DFT-r2SCAN gives GeO$_6$Si$_2$ (#21) (pressure: 6 GPa) a calculated smallest direct gap of 5.471 eV.
HSE06@PBE gives Al$_3$As$_2$Sb (#44) (under biaxial strain of -1% in the (001) plane) a calculated smallest direct gap of 1.634 eV.
DFT (LDA) predicts that Bi$_4$GeS$_8$Sn (#12) has a calculated smallest direct gap of 0.501 eV.
HSE06@PBE predicts that ZnTe (F-43m) (-1% biaxial strain in the (001) plane) has a calculated smallest direct gap of 1.922 eV. In experiments on unstrained ZnTe (F-43m), the band gap is 2.39 eV (2 K).
HSE06@PBE gives In$_2$S$_3$ (#166) (+1.5% (0001) biaxial strain, out-of-plane dimension fixed) a calculated smallest direct gap of 1.785 eV. Experiment gives unstrained In2S3 (β, tetragonal, spinel type, I41/amd) a smallest direct gap of 2.03 eV.
DFT-PBEsol predicts that O$_6$Sn$_2$TiZr (#123) has a calculated smallest direct gap of 1.525 eV.
DFT-PBEsol gives K$_4$O$_4$Pb (#2) (pressure: 1 GPa) a calculated smallest direct gap of 1.881 eV.
HSE06@PBE gives F$_4$Sn (#139) (under biaxial strain of +0.8% in the (001) plane) a calculated smallest direct gap of 5.665 eV.
HSE06@PBE gives Zr2S3Se (P3m1) a calculated smallest direct gap of 2.101 eV.
HSE06@PBE gives H$_4$K$_2$Pt (#139) ([100] axis strained by -2.4%, remaining dimensions unchanged) a calculated smallest direct gap of 3.870 eV.
DFT (LDA) predicts that S$_2$SeSn$_4$Te (#6) (under biaxial strain of -0.5% in the (001) plane) has a calculated smallest direct gap of 0.533 eV.
PBE0@PBE gives AlO$_4$Ta (#119) (-3% (001) biaxial strain, out-of-plane dimension fixed) a calculated smallest direct gap of 4.960 eV.
TASK predicts that ordered Si$_{0.5}$Ge$_{0.5}$O$_2$ (#30) has a calculated smallest direct gap of 5.066 eV.
DFT-PBE gives GaLaO$_3$ (#74) a calculated smallest direct gap of 3.326 eV. Experimentally, GaLaO3 (orthorhombic perovskite, Pnma) has a band gap of 4.4 eV.
PBE0 gives wurtzite ClLi a calculated smallest direct gap of 8.030 eV. In experiments on ClLi (Fm-3m), the band gap is 9.4 eV.
PBE+rVV10L gives vacancy-ordered double perovskite Br$_6$K$_2$Sn (#225) a calculated smallest direct gap of 1.186 eV.
r²SCAN+D3(BJ)-ATM gives BGaNP (#156) a calculated smallest direct gap of 0.761 eV.
PW91 gives stannite-type CdCu$_2$SiTe$_4$ a calculated smallest direct gap of 0.410 eV.
PBE0 gives Cl$_6$CsRbScTl (#216) a calculated smallest direct gap of 5.204 eV.
vdW-DF2 predicts that WMo3Se7Te (P3m1) has a calculated smallest direct gap of 1.117 eV.
HSE06@PBE predicts that monoclinic HfO2 (P21/c) has a calculated smallest direct gap of 5.917 eV. In experiments on HfO2 (P21/c), the smallest direct gap is 5.61 eV (monoclinic, powder, 300 K, diffuse reflectance).
PW91 gives Al$_2$GaInN$_4$ (#6) (shear strain of +3% between the [001] and [010] directions) a calculated smallest direct gap of 1.681 eV.
HSE06@PBE predicts that ordered Sn$_{0.5}$Ge$_{0.5}$Te (#8) (-1.5% (100) biaxial strain, out-of-plane dimension fixed) (remark: doubtful: the step to a band edge, which was taken from another method's bands, may not hold here) has a calculated smallest direct gap of 0.265 eV.
PBE0@PBE predicts that Al$_2$LaLuO$_6$ (#164) (pressure: 9 GPa) has a calculated smallest direct gap of 6.603 eV.
HSE06@PBE gives paraelectric LiNbO$_3$ (#167) (+2% uniaxial strain parallel to [1$\bar{1}$00]) a calculated smallest direct gap of 4.547 eV. When unstrained LiNbO3 (R3c) is measured, the smallest direct gap is 3.8 eV (single crystal, optical absorption).
GW (G0W0 from PBE) predicts that AlGa$_2$N$_3$ (#146) has a calculated smallest direct gap of 3.956 eV. As measured, AlGa2N3 (alloy, P63mc) has a band gap of 4.09 eV (film, photoluminescence peak).
HSE06@PBE gives CaF2 (Fm-3m) a calculated smallest direct gap of 9.478 eV. As measured, it has a smallest direct gap of 12.1 eV (far-UV reflectance).
PBE0 gives ordered Cd$_{0.2}$Hg$_{0.8}$S (#44) a calculated smallest direct gap of 1.235 eV.
DFT (LDA) gives Ge2SnMgO4 (P4mm) (at 1.5 GPa) a calculated smallest direct gap of 1.587 eV.
DFT-HSE06 predicts that Ga$_2$La$_3$Lu$_3$O$_{10}$ (#42) (fixed Eu$_3$La$_3$Ga$_2$O$_{10}$ cell) has a calculated smallest direct gap of 1.689 eV.
PBE0 predicts that GeMgO$_3$Zn (#156) has a calculated smallest direct gap of 2.646 eV.
PW91 gives a sheet of SnPtS2Se2 (+2.4% biaxial strain in its plane) a calculated smallest direct gap of 1.358 eV.